{"formula": "BaBi2Se4", "sg": "R-3m", "case": "on the lattice of BaBi2S4", "xc": "DFT-LDA", "theoretical smallest direct gap [eV]": 0.416}
{"formula": "SrCu4As2", "sg": "R-3m", "xc": "DFT-LDA", "average volume per atom [A^3/atom]": 16.0, "measured": "volume = 17.08 Å³/atom (diffraction)"}
{"formula": "AgCd2AlSe4", "sg": "I-42m", "xc": "LDA (VWN)", "theoretical band gap [eV]": 0.56}
{"formula": "NaTlCdSe2", "sg": "C2/m", "xc": "HLE16", "electron effective mass m* [m₀]": 0.35}
{"formula": "RuRh2Ag", "sg": "P4/mmm", "xc": "SCAN", "electronic density of states near the Fermi level (within about 0.2 eV) [states/eV per atom]": 0.849, "Fermi-surface average of vF [10⁵ m/s]": 4.865}
{"formula": "Fr2LuAgI3Br3", "sg": "Fmm2", "xc": "r²SCAN", "directionally averaged hole effective mass (harmonic mean) [m₀]": 0.601, "maximum phonon frequency at Γ (simulation cell) [1/cm]": 164.1}
{"formula": "VRu2Si", "sg": "Fm-3m", "case": "at 5 GPa", "xc": "HSE", "remark": "not the ground state", "electronic density of states near the Fermi level (within about 0.2 eV) [states/eV per atom]": 0.413, "electron spin polarization in an energy window around EF [%]": 99.60, "maximum site-projected spin moment [μ_B]": 1.122}
{"formula": "Rh2AuGe", "sg": "P4/mmm", "case": "constrained to the Rh2CuGe lattice", "xc": "HSE", "theoretical band gap [eV]": 0.00}
{"formula": "Ti6PdPt", "sg": "Pm-3", "xc": "PBEsol+DMFT", "max. long-lived d moment (PM state) [μ_B]": 0.227, "largest instantaneous d-shell magnetic moment [μ_B]": 1.655, "mass enhancement m*/m": 1.225}
{"formula": "GaCoF6", "sg": "R-3", "xc": "GGA-PBEsol", "remark": "without LO-TO splitting", "top zone-centre optical mode [1/cm]": 614}
{"formula": "CoTiNi2N", "sg": "P4/mmm", "xc": "HSE", "remark": "doubtful", "net magnetization [μ_B/atom]": 0.14}
{"formula": "InGa2Al3Sb6", "sg": "P3m1", "xc": "DFT-LDA", "remark": "without LO-TO splitting", "top zone-centre optical mode [1/cm]": 332}
{"formula": "TaRuCo", "sg": "P6_3/mmc", "case": "at 3 GPa", "xc": "r²SCAN", "remark": "without LO-TO splitting", "top zone-centre optical mode [1/cm]": 276}
{"formula": "Ca4AsPF2", "sg": "Pmm2", "xc": "GGA-PBEsol", "average volume per atom [A^3/atom]": 21.3}
{"formula": "MgZnHfTiN4", "sg": "P2/m", "xc": "HSE", "ΔEf [eV/atom]": -1.18}
{"formula": "NaTl4Br3I2", "sg": "C2/m", "xc": "DD-RSH-CAM+SOC", "theoretical band gap [eV]": 3.54}